## ordered Mg0.5Zn0.5SiAs2 (I-4)
PET-OMat-S+D3(BJ) (machine-learned potential) results
mean atomic volume: 22.3 Å³/atom

## Ga2InP2As (Imm2)
DFT-r2SCAN results
mean atomic volume: 22.7 Å³/atom

## Ni3In2Bi2 (C2/m)
PET-OMat-S (machine-learned potential) results
mean atomic volume: 19.6 Å³/atom

## CSi3 (P21/m)
DFT-r2SCAN results
mean atomic volume: 15.5 Å³/atom

## ordered In0.5Ga0.5P0.25Sb0.75 (Amm2)
DFT-PBEsol results
mean atomic volume: 29.2 Å³/atom

## B4P2AsSb (Pmm2)
DFT-PBEsol results
mean atomic volume: 13.5 Å³/atom

## TiCu (P4/mmm)
DFT (LDA) results
mean atomic volume: 13.1 Å³/atom
experiment: volume = 14.08 Å³/atom (diffraction)

## HfSiC2 (P3m1)
PET-OMAD-S (machine-learned potential) results
mean atomic volume: 13.0 Å³/atom